| crystal | space group | system | functional | mean atomic volume [Å³/atom] | measured |
|---|---|---|---|---|---|
| NaAlHfPbO6 | R3, #146 | - | DFT (r2SCAN) | 11.8 | - |
| MgAu2F8 | C2/m, #12 | (001)-plane biaxial strain: -3% | r2SCAN+D3(BJ) | 13.0 | unstrained MgAu2F8 (P21/c): volume 14.02 Å³/atom (diffraction) |
| BaCaPt2N2 | P-4m2, #115 | - | PET-MAD-S 1.6 (machine-learned potential) | 18.9 | - |
| TaNbAl4 | F-43m, #216 | - | DFT (PBEsol) | 15.5 | - |
| BaAg2SiSe4 | I-42m | +1% biaxial strain in the (001) plane | DFT (LDA) | 24.6 | - |
| Cs2HgPbSe4 | I-4, #82 | - | DFT (r2SCAN) | 37.6 | - |
| SrO2 | Pa-3 | - | DFT (r2SCAN) | 16.0 | SrO2 (I4/mmm): volume 13.76 Å³/atom (diffraction) |
| ZrGa7 | Fm-3m, #225 | - | HSEsol | 17.2 | - |